Q: What does PBE give for a Sc dopant on a Zr site (Sc_Zr) (site 1 of 2) in AgZr3 in P4/mmm (biaxial ε_∥ = -1% on (001), 16.7% Sc)?
A: The mean density of states in a window of roughly ±0.4 eV centred on E_F is 1.365 states/eV per atom.

Q: What does LAK give for a Ta dopant on a Ti site (Ta_Ti) in AlCTi2 MAX phase in P6_3/mmc (substituted fraction x = 1/16)?
A: The mean density of states in a window of roughly ±0.4 eV centred on E_F is 0.333 states/eV per atom.

Task: estimate the PBE result for a sheet of CuTe2Br.
Answer: E_vac − E_CBM 4.3 eV

Task: estimate the r2SCAN result for C5Si3 in P-43m.
Answer: elastic Debye temperature θ_D 1316 K

Q: What does PBEsol give for a (110)-oriented CNNb2 surface in P4/mmm (6.6-Å-thick slab)?
A: The mean density of states in a window of roughly ±0.2 eV centred on E_F is 0.541 states/eV per atom.

Task: estimate the PET-MAD-S 1.6 (machine-learned potential) result for GeSi4Sn in Imm2.
Answer: elastic Debye temperature θ_D 406.9 K

Q: What does PBEsol give for a neutral Mo vacancy in TaMoN2 in P-6m2 (36-atom cell)?
A: The average outward displacement of the defect's nearest neighbors is 0.054 Å and the largest displacement of a host atom is 0.124 Å.

Task: estimate the PBE result for a (100)-oriented surface of zirconia (ZrO2) in Pca2_1 (10.6-Å-thick slab).
Answer: ionization energy 7.1 eV

Q: What does PBEsol give for a (100)-oriented C5HfSi4 surface in I-4 (10.6-Å-thick slab)?
A: The ionization energy is 5.1 eV.

Task: estimate the WC result for tungsten trioxide (WO3) in P4/nmm (remark: doubtful: it includes the strain energy of another functional's geometry).
Answer: formation energy per atom -2.2 eV/atom
In the lab, WO3 (α) shows a formation enthalpy of -848 kJ/mol (298 K).

Q: What does PET-OMat-S (machine-learned potential) give for CGe2Si2Sn in Imm2?
A: The formation energy per atom is 0.4 eV/atom.

Task: estimate the PBE result for a (11-20)-oriented AgBr2Cu surface in P3m1 (6.3-Å-thick slab).
Answer: E_vac − E_CBM 3.9 eV

Task: estimate the rev-vdW-DF2 result for a 2D sheet of MoSSe.
Answer: E_vac − E_CBM 4.3 eV

Q: What does HSE06@PBE give for AsO5Ta in Pnma?
A: The calculated E_g is 4.9 eV.

Q: What does SevenNet-l3i5 (machine-learned potential) give for ReMoO6 in P4mm?
A: The volume is 14 Å3/atom.

Task: estimate the MACE-MPA-0 (machine-learned potential) result for tetragonal tungsten disilicide in I4/mmm.
Answer: volume 14 Å3/atom
When it is measured, the volume is 13.48 Å³/atom (diffraction).

Task: estimate the vdW-DF-cx result for a neutral vacancy on the Al sublattice (V_Al) in AlAs3GaIn in Imm2 (relative to the pure elements, supercell of 30 atoms) (remark: doubtful: it includes the strain energy of another functional's geometry).
Answer: E_f 3.6 eV

Task: estimate the r²SCAN+D3(BJ) result for BiSbS3 in Cm.
Answer: m_h* (harmonic average over directions) 2.067 m₀

Task: estimate the PBEsol result for the (100) surface of Cd2SSe in P4/nmm (10.0 Å film).
Answer: surface formation energy 0.6 J m-2

Task: estimate the PBE result for indium(I) bromide (InBr) in Cmcm.
Answer: volume 34 Å3/atom
Measurements on it find a volume of 32.67 Å³/atom (diffraction).

Q: What does MACE-MPA-0 (machine-learned potential) give for CN2Ti3 in Immm?
A: The volume is 10 Å3/atom.

Q: What does PBE give for a neutral vacancy on the O sublattice (V_O) (next to 1 Ti and 2 Zr) in HfO8TiZr2 in C222 (relative to the pure elements, supercell of 36 atoms) (remark: doubtful: it includes the strain energy of another functional's geometry)?
A: The E_f is 5.7 eV.

Task: estimate the PET-OMAD-S (machine-learned potential) result for the (110) surface of CuSnP2 in I-42d (7.9 Å film).
Answer: surface formation energy 0.8 J m-2

Q: What does LDA give for the (010) surface of NiAuSn8 in C222 (11.4 Å film)?
A: The E_vac − E_F is 4.3 eV.